Q: What does r2SCAN give for CuAl2O4 (space group #227)?
A: The volume is 9 Å^3/atom.
Experiment gives it a volume of 9.40 Å³/atom (diffraction).